Computed values

## Sr2Bi2O5 (Pnma)
r2SCAN+rVV10 results
formation energy from the elements: -2.2 eV atom⁻¹

## hexagonal La2O3 (P-3m1)
DFT (r2SCAN) results
bulk elastic modulus: 122 GPa
observed: bulk modulus = 102 GPa (powder, high-pressure X-ray diffraction)

## ZrSi2 (Cmcm)
r2SCAN+rVV10 results
a: 3.681 Å
b lattice parameter: 14.812 Å
c-axis length: 3.662 Å
observed: a = 3.697, b = 14.74, c = 3.666 Å (powder, Debye-Scherrer X-ray diffraction, on the paper's own axes)

## L12 Mn3Ir (No. 221)
DFT (r2SCAN) results
net spin moment: 0.9 μB/atom

## WTe2 (Pmn21)
DFT-PBEsol results
a: 3.452 Å
b lattice parameter: 6.250 Å
c-axis length: 14.280 Å
observed: a = 6.282, b = 3.496 Å (orthorhombic Td, (literature setting, quoted experimental lattice constant, on the paper's own axes)

## PbCu2O2 (No. 15)
DFT-PBEsol results
calculated Eg (direct): 0.71 eV
observed: band gap = 1.7 eV (powder, optical measurement)

## α-nickel monosulfide (No. 194)
revTPSS results
spin magnetic moment μS on the nickel atom: 0.85 μB
observed: ordered moment = 1.7 μB (NiAs type, for Ni, low-temperature phase, approximate)

## Tl6SeI4 (thallium selenoiodide) (No. 128)
HSE06+D3 results
calculated Eg (direct): 1.78 eV
observed: band gap = 1.86 eV

## rock-salt RbI (Fm-3m)
rev-vdW-DF2 results
volume: 49 Å^3/atom
observed: volume = 49.21 Å³/atom (diffraction)

## CdI2-type vanadium dichloride (No. 164)
BEEF-vdW results
spin magnetic moment μS on the vanadium atom: 2.46 μB

## Rb2CuVS4 (No. 70)
optB86b-vdW results
a: 5.416 Å
b lattice parameter: 13.205 Å
c-axis length: 23.185 Å
observed: a = 5.448, b = 13.31, c = 23.431 Å (293 K, diffraction, on the paper's own axes)

## Ba2ZnV2O8 (P21/c)
PBE+U results
formation energy from the elements: -2.7 eV atom⁻¹

## HoMnO3 (P63cm)
r2SCAN+D3 results
volume: 12 Å^3/atom
observed: volume = 12.43 Å³/atom (diffraction)

## Bi2MnTe4 (R-3m)
DFT (r2SCAN) results
remark: in its own antiferromagnetic order
net spin moment: 0.0 μB/atom

## InBr3 (indium(III) bromide) (No. 12)
optB86b-vdW results
volume: 31 Å^3/atom
observed: volume = 30.33 Å³/atom (diffraction)

## BaB6 (barium hexaboride) (No. 221)
r2SCAN0 results
calculated bandgap energy: 1.1 eV

## bcc vanadium
PET-OMAD, Reuss's bound at 300 K, on a structure that the potential relaxed and DFT didn't results
bulk elastic modulus: 159 GPa
observed: bulk modulus = 158 GPa

## Ag2Mo2O7 (silver dimolybdate) (No. 2)
r2SCAN0 results
formation energy from the elements: -1.5 eV atom⁻¹

## ScCu2 (No. 139)
vdW-DF-cx results
a: 3.266 Å
c-axis length: 8.254 Å

## zircon-type holmium orthovanadate
rev-vdW-DF2 results
a: 7.113 Å
c-axis length: 6.267 Å
observed: a = 7.06, c = 6.25 Å (diffraction)

## V6O13 (C2/m)
DFT (r2SCAN) results
cohesive energy: 5.99 eV atom⁻¹

## Ti2Ag (I4/mmm)
vdW-DF-cx results
formation energy from the elements: -0.1 eV atom⁻¹
observed: formation enthalpy = -6.901 kJ/mol (powder, direct synthesis calorimetry)

## Ba3Er2P4S16 (No. 60)
DFT (LDA) results
formation energy from the elements: -1.2 eV atom⁻¹

## Na3MoO4Cl (No. 129), at the r²SCAN equilibrium geometry
mBJ results
calculated Eg (direct): 5.12 eV

## CaF2 (Fm-3m)
revTPSS results
zone-center transverse-optic mode frequency ωTO: 246 cm^-1
observed: zone-centre TO phonon = 260 cm⁻¹ (fluorite, single crystal, far-infrared reflectivity oscillator fit)

## eta′-Cu6Sn5
optB88-vdW results
bulk elastic modulus: 79 GPa
observed: bulk modulus = 84.4 GPa (ultrasonic pulse-echo)

## Ta2NiS5 (tantalum nickel sulfide) (No. 63)
HSE06+D3 results
volume: 18 Å^3/atom

## B1 lithium chloride
DFT (r2SCAN) results
longitudinal sound velocity: 5.70 km/s
transverse sound speed cT: 3.39 km/s
Debye temperature: 436 K
observed: longitudinal speed of sound = 5.256 km/s (rock salt, 295 K, Hill average of single-crystal constants, ultrasonic pulse), transverse speed of sound = 3.058 km/s (NaCl structure, polycrystal, derived from elastic constants and density, VRH average), Debye temperature = 422 K

## B1 lithium hydride
optB88-vdW results
remark: without LO-TO splitting
highest phonon wavenumber at q = 0 (without LO–TO splitting): 569 cm^-1
observed: highest zone-centre phonon = 592 cm⁻¹ (zone-centre TO phonon)

## rock-salt lead(II) telluride (No. 225), based on the r²SCAN-rVV10 crystal structure
r2SCANh results
calculated bandgap energy: 1.4 eV
observed: band gap = 0.3 eV (298 K)

## NaCl-type lanthanum monotelluride
SCAN results
a: 6.481 Å
observed: a = 6.445 Å (X-ray diffraction)

## TlCl (thallium(I) chloride) (No. 221), based on the r²SCAN-rVV10 crystal structure
r2SCAN with spin-orbit coupling, by independent particles and with the shift to HSE06's gap results
ε_inf: 5.41
observed: electronic permittivity = 5.1 (table mostly at 300 K)